Calculated properties

Sc₂Au₂CdCu (space group I4/mmm) / HSE06 hybrid DFT / calculated energy gap 0.00 eV
SrSnP₂O₈ (space group C2/m) / LDA+U / calculated energy gap 3.66 eV; vs experiment: SrSnP2O8 (phase not stated): optical gap = 3.76 eV (UV absorption edge, UV-Vis absorption)
Rb₂PtSe₂ (space group Immm), +3.6% biaxial strain in the (100) plane, other dimensions held / GLLB-SC / calculated energy gap 2.04 eV
RuGe (space group P6/mmm), on the lattice of FeGe / r2SCAN+SOC / calculated energy gap 0.00 eV; vs experiment: unstrained RuGe (B20 cubic, P213): band gap = 0.15 eV (ceramic, electrical resistivity)
NaH₄WNS₄ (space group I4̄) / r2SCAN+D3(BJ) / calculated energy gap 2.07 eV
Ca2Ta2O7 (space group Fd-3m) / WC / calculated energy gap 2.38 eV
Nb2SiC (space group P63/mmc) / HSE06 hybrid DFT / calculated energy gap 0.00 eV
KBeSb (space group P6₃/mmc) / WC / calculated energy gap 0.75 eV
rock-salt aluminum nitride, at 5 GPa / GLLB-SC / calculated energy gap 7.97 eV; vs experiment: AlN (2H, P63mc) at ambient pressure: band gap = 6.2 eV (300 K)
Mg2BeN2 (space group I4/mmm) / HSE06 hybrid DFT / calculated energy gap 2.05 eV
Ca2AgAuO4 (space group C2/m) / CAM-B3LYP / calculated energy gap 5.20 eV
CdHg2ZnTe4 (space group P-4m2) / evGW0@r2SCAN / calculated energy gap 0.76 eV